According to HSE06 hybrid DFT, CuAlSi₂As₄ in P4̄2c has a lattice thermal conductivity in its best direction at 300 K by the Boltzmann equation in HSE06 of 28.02 W/(m K).

At the r2SCAN+rVV10 level, a (111) slab of Ga₃OCl₅ in P1̄ shows a surface energy of 0.19 J/m².

At the HSE06 hybrid DFT level, PbSn₂O₆ in Pbcn shows a theoretical least direct gap of 1.85 eV and a theoretical band gap with spin-orbit coupling of 1.87 eV.

At the Boltzmann equation in r2SCAN+U level, γ-Ni₂SiO₄ (temperature: 300) (remark: without scattering by spins) shows a mean lattice thermal conductivity in r2SCAN+U at 300 K of 29.1 W/(m K), a lattice thermal conductivity in its worst direction at 300 K by the Boltzmann equation in r2SCAN+U of 29.09 W/(m K) and a ratio of the best direction's lattice thermal conductivity to the worst's at 300 K by the Boltzmann equation in r2SCAN+U of 1.00.

According to r2SCAN meta-GGA, SiOS in I4₁/a has a volume of 18.9 Å³ per atom.

According to r2SCAN meta-GGA, SrZnO₂ in P3m1 has a theoretical band gap of 2.24 eV. Experiment gives SrZnO2 (Pnma) a band gap of 3.95 eV (nanostructure, optical absorption edge).

According to r2SCAN meta-GGA, LuCuO2 in Pnma has a bulk modulus of 126 GPa.

At the r2SCAN+U+rVV10 level, Ni₆CrO₈ in Cmmm shows a largest atomic moment of 2.45 μB, a magnetisation of 0.33 T and a lead of parallel spins over the best other order of -85 meV per magnetic atom.

At the r2SCAN+U with independent particles and r2SCAN+U's gap, where absorption reaches 1 per μm level, V₂WO₆ in P3̄1m (remark: by direct transitions alone, 0.31 eV above the indirect gap) shows a photon energy at which absorption reaches 1 per μm of 0.97 eV.

According to Boltzmann equation in PET-MAD, on a structure that the potential relaxed and DFT didn't, ZnO in F-43m (temperature: 300) has a mean lattice thermal conductivity at 300 K by the Boltzmann equation in a learned potential of 64.95 W/(m K), a lattice thermal conductivity in its best direction at 300 K by the Boltzmann equation in a learned potential of 64.95 W/(m K), a lattice thermal conductivity in its worst direction at 300 K by the Boltzmann equation in a learned potential of 64.95 W/(m K), a ratio of the best direction's lattice thermal conductivity to the worst's at 300 K by the Boltzmann equation in a learned potential of 1.00, a mean lattice thermal conductivity with one isotope of each element at 300 K by the Boltzmann equation in a learned potential of 73.20 W/(m K) and a mean width of the phonons, as a share of their frequency, at 300 K by the Boltzmann equation in a learned potential of 0.63 %. Experiment gives ZnO (wurtzite, P63mc) a thermal conductivity of 0.54 W/(cm K) (300 K).

At the r2SCAN meta-GGA level, a (0001) slab of CsHg₂AlSe₄ in P3₁21 (remark: perhaps lowered by a distortion) shows a surface energy of 0.37 J/m².

At the r2SCANh level, Pb4La4Ti7O24 in P1 shows a theoretical least direct gap of 3.41 eV, a theoretical band gap with spin-orbit coupling of 3.30 eV, a density of 7.29 g/cm³ and an energy above competing phases of 34 meV/atom.

According to r2SCAN meta-GGA, Mg₉Zn₃N₈ in P4/mmm has a volume of 16.1 Å³ per atom.

According to r2SCAN meta-GGA, Ag₂BeSiO₄ in I4̄ has a density of 5.92 g/cm³, an energy above competing phases of 10 meV/atom and a cohesive energy of 5.11 eV/atom.

At the HSE06 hybrid DFT level, tetragonal TlInTe₂ in I4/mcm shows a theoretical least direct gap of 1.08 eV.

At the HSE06 hybrid DFT level, BaNbO2N in P4mm shows a volume of 14.7 Å³ per atom.

At the r2SCAN+rVV10 level, Mg2Cd2Te3Se in C2 shows a lattice thermal conductivity along a at 300 K by the Boltzmann equation in r2SCAN of 3.90 W/(m K), a lattice thermal conductivity along b at 300 K by the Boltzmann equation in r2SCAN of 4.14 W/(m K), a lattice thermal conductivity along c at 300 K by the Boltzmann equation in r2SCAN of 3.86 W/(m K), a free path beyond which half of the heat is carried at 300 K by the Boltzmann equation in r2SCAN of 132.3 nm, a mean lattice thermal conductivity with one isotope of each element at 300 K by the Boltzmann equation in r2SCAN of 4.09 W/(m K) and a share of the heat-carrying phonons' scattering that is by four-phonon collisions at 300 K by the Boltzmann equation in r2SCAN of 19.1 %.

According to r2SCAN meta-GGA, Lu₅CN₄ in I4/m has a root-mean-square Fermi velocity of 4.38 10⁵ m/s, a plasma frequency along a of 2.52 eV, a plasma frequency along b of 2.52 eV and a plasma frequency along c of 4.26 eV.

According to r2SCAN+rVV10, Mg₄Pd₃CuGeSb₃ in R3m has a width of the clear window above the lowest plasmon of 0.00 eV, a width of the hyperbolic range of photon energy of 0.00 eV, a chroma C* of 50, a lightness L* of 53, a redness a* of 49 and a yellowness b* of -12.

At the r2SCAN meta-GGA level, Y₂Zr₂O₇ in Ama2 shows a shear modulus of 91 GPa and a Young's modulus of 231 GPa.

According to DFT (PBEsol), the (151) surface of Ca5Sm2Rh in Cmcm has a work function of 2.92 eV.

At the HSE06, of the electrons alone, at long wavelengths level, LiHgTiNbO6 in Pc shows a birefringence of 0.104 and a refractive index of 2.303.

According to r2SCAN with the coupling to phonons, TiNb₄BeZn₂ in I4/mcm (spin-orbit: if heavy) has a Sommerfeld coefficient γ in r2SCAN, with any correction for spin-orbit coupling of 25.49 mJ/(mol K²).

At the r2SCAN meta-GGA level, MgSnAsP in Cc shows a magnetic moment of 0.00 μB per atom.